Simulation summary

hafnium mononitride (HfN) (P6$_3$/mmc), (10$\bar{1}$0)-oriented surface, 10.9 Å film; GGA-PBEsol; work function: 3.17 eV [experiment: HfN (Fm-3m): work function 3.7 eV]
tellurium (Te), (0001)-oriented film, about 12 Å thick, with Se for the outermost Te; HSE03 (remark: doubtful: this k-mesh is coarse for a metal); work function: 5.99 eV
intermetallic IrCo$_2$ (P$\bar{3}$m1), (11$\bar{2}$0)-oriented surface, 6.6 Å film; r²SCAN; work function: 4.58 eV
CsCl-type ScRh, (110)-oriented surface, 6.8 Å film; r²SCAN (remark: doubtful); work function: 4.05 eV
CoNiGeSi (Pmn2$_1$), (010)-oriented surface, 5.3 Å film; GGA-PBEsol; work function: 4.81 eV
W$_2$Mo$_2$STe$_7$ (Pm), two-dimensional crystal, 1 layer; PBE+D3(BJ) (remark: doubtful); work function: 4.39 eV
PbSiGe$_2$ (R3m), (11$\bar{2}$0)-oriented surface, 6.2 Å film; PBE+D3(BJ); work function: 4.56 eV
YInN$_2$ (yttrium indium nitride) (P4/mmm), (110)-oriented surface, 9.5 Å film; GGA-PBEsol; work function: 3.71 eV
FeNiB2 (Pmn21), (100) surface, 4.6 Å film; r²SCAN (remark: doubtful); work function: 5.12 eV
TiSnSe4 (C2/m), sheet, 1 layer; PBE+D3(BJ); work function: 5.72 eV
HfTiGe2Si2 (C2), (100) surface, 6.6 Å film; RPBE; work function: 3.86 eV
NbSnS4 (P2/m), sheet, 1 layer; LDA; work function: 5.93 eV
intermetallic PtCu$_5$ (C2/m), (010)-oriented surface, 11.8 Å film; r²SCAN; work function: 4.49 eV
PtPdGe2 (Pmn21), (100) surface, 3.7 Å film; r²SCAN; work function: 5.03 eV
molybdenum (Mo), (110)-oriented surface, 19.8 Å film; optB88-vdW; work function: 4.81 eV [experiment: work function 4.95 eV ((110) face)]
Sn$_2$GeTe$_6$, two-dimensional crystal; r²SCAN; work function: 5.24 eV
intermetallic CoGa$_3$ (P4$_2$/mnm), (100)-oriented surface, 6.3 Å film; GGA-PBE; work function: 4.22 eV
B2 ScAg (Pm-3m), (110) surface, 14.4 Å film; LDA; work function: 3.85 eV
IrPdSi$_2$ (iridium palladium silicide) (Pmn2$_1$), (100)-oriented surface, 7.0 Å film; GGA-PBEsol; work function: 4.80 eV
TiSn$_2$S$_4$Se$_2$ (C2/m), two-dimensional crystal, 1 layer; LDA; work function: 5.98 eV
WSiC$_2$ (R3m), (11$\bar{2}$0)-oriented surface, 7.7 Å film; GGA-PBEsol; work function: 4.70 eV
intermetallic MoFeAl (I4mm), (100)-oriented surface, 5.7 Å film; RPBE (remark: doubtful); work function: 4.08 eV
NbPt2Al3 (Pmc21), (110) surface, 7.4 Å film; GGA-PBE; work function: 4.52 eV
Hf$_3$CN$_2$ (I4/mmm), (110)-oriented surface, 11.4 Å film; GGA-PBE; work function: 2.57 eV
intermetallic LaNiGa$_2$ (Cmmm), (100)-oriented surface, 10.7 Å film; GGA-PBE; work function: 3.76 eV
2H-WSSe, two-dimensional crystal, 4 layers; MS2 (remark: doubtful); work function: 3.35 eV
ZrOs2 (P63/mmc), (10-10) surface, 13.4 Å film; r²SCAN; work function: 3.94 eV
vanadium-gallium (V$_3$Ga) (Cmmm), (010)-oriented surface, 8.3 Å film; RPBE+SOC; work function: 4.35 eV
MoSi2-type Ti$_2$Zn, (001)-oriented surface, 10.7 Å film; GGA-PBEsol; work function: 4.11 eV
B20 nickel monosilicide (P2$_1$3), (001)-oriented surface, 11.2 Å film; LDA; work function: 4.92 eV [experiment: NiSi (Pnma): work function 4.84 eV (approximate value)]
3R graphite (carbon), two-dimensional crystal, 1 layer; r²SCAN+rVV10 (remark: doubtful); work function: 4.31 eV [experiment: C (graphene, P63/mmc): work function 4.34 eV (monolayer, film)]
tetragonal Ba-122, (100)-oriented surface, 7.8 Å film; GGA-PBEsol; work function: 3.51 eV [experiment: BaFe2As2 (122-type iron arsenide, I4/mmm): work function 1.8 eV ((001) face, photoemission spectroscopy)]